First-principles data

## KHI2 (C2/m)
r2SCANh results
formation energy: -0.8 eV/atom

## Ca8 Cr3 O24 Rh1 V4 (P-1)
r²SCAN results
formation energy: -2.8 eV/atom

## cubic zinc peroxide
HSE results
formation energy: -0.8 eV/atom
measured: formation enthalpy = -1.04 eV/atom

## K1 Na8 O3 S9 V3 (P21)
HSE results
formation energy: -1.5 eV/atom

## B2 Be2 F4 H3 N3 (R3)
r2SCAN+rVV10 results
formation energy: -2.0 eV/atom

## Ca1 Li1 N1 (Pna21)
r²SCAN results
formation energy: -0.7 eV/atom
measured: Ca1 Li1 N1 (Pnma): formation enthalpy = -0.749 eV/atom (powder, high-temperature oxide melt drop solution calorimetry)

## Be4 Fe1 Si1 (F-43m)
r²SCAN results
formation energy: -0.2 eV/atom

## Au1 K1 S1 (C2/m)
r2SCAN+rVV10 results
formation energy: -0.8 eV/atom

## Tb2Ni2O7 (Fd-3m)
r2SCAN+U results
formation energy: -2.2 eV/atom

## IrV2O6 (P42/mnm)
r²SCAN results
formation energy: -2.1 eV/atom

## Ba8 Ga1 In1 O24 Sb6 (I-4m2)
r2SCAN+rVV10 results
formation energy: -2.4 eV/atom

## YPdSi2 (Cmcm)
r2SCAN+rVV10 results
formation energy: -0.9 eV/atom